{"formula": "hexagonal Be2GdScSi2", "sg": "P-6m2", "xc": "DFT (r2SCAN)", "bulk modulus [GPa]": 99}
{"formula": "monoclinic AlNaNi2O6", "sg": "Cm", "case": "treated as non-magnetic", "xc": "r²SCAN+rVV10", "formation energy [eV/atom]": -1.7}
{"formula": "AlCrO2(OH)2", "sg": "Pm", "xc": "PBEsol+U+V (U and V by linear response)", "largest moment of an atom by PBEsol+U+V [μB]": 2.46}
{"formula": "alpha-PbO2-type magnesium dihydride", "xc": "hybrid DFT (HSE06)", "volume [Å³/atom]": 10, "measured": "MgH2 (P42/mnm): volume = 10.27 Å³/atom (diffraction)"}
{"formula": "triclinic LiNa5O7Si2", "sg": "P1", "xc": "DFT (r2SCAN)", "volume [Å³/atom]": 12}
{"formula": "Mn2Co3NiGe2", "sg": "P-4m2", "xc": "DFT (r2SCAN)", "formation energy [eV/atom]": -0.3}
{"formula": "tetragonal CuF6Fe", "sg": "P4_2nm", "case": "element: Li", "xc": "DFT (r2SCAN)", "mean voltage of filling it with Li [V]": 5.29, "capacity on filling it with Li [mAh/g]": 112}
{"formula": "triclinic Ag2F15V2", "sg": "P-1", "xc": "r²SCAN+U", "volume [Å³/atom]": 16}
{"formula": "tetragonal Ag3Br4Rb", "sg": "I-42m", "xc": "DFT (r2SCAN)", "volume [Å³/atom]": 30}
{"formula": "orthorhombic F5LiMn2", "sg": "Cmcm", "xc": "PBE0", "band gap by PBE0 [eV]": 5.69}
{"formula": "trigonal Br4Fr3Ra2Sb", "sg": "P-3m1", "xc": "r²SCAN+rVV10", "volume [Å³/atom]": 48}
{"formula": "monoclinic CrLi2O8Ti3", "sg": "P2_1/c", "xc": "r²SCAN+U", "formation energy [eV/atom]": -2.9}
{"formula": "cubic GePdSr", "sg": "P2_13", "xc": "DFT (PBE)", "volume [Å³/atom]": 25}
{"formula": "CoRu2O6", "sg": "P-31m", "xc": "r²SCAN+U+rVV10", "formation energy [eV/atom]": -1.2}
{"formula": "rhombohedral AuF6Ni", "sg": "R-3", "case": "element: Ni", "xc": "PBEsol+U+V", "mean U by linear response [eV]": 9.45, "mean V to the ligands by linear response [eV]": 1.43, "d share of the valence-band top by PBEsol+U+V [%]": 29}
{"formula": "tetragonal manganese(IV) fluoride (MnF4)", "sg": "I4_1/a", "xc": "hybrid DFT (HSE06)", "formation energy [eV/atom]": -2.3, "measured": "MnF4 (phase not stated): formation enthalpy = -2.297 eV/atom (298 K)"}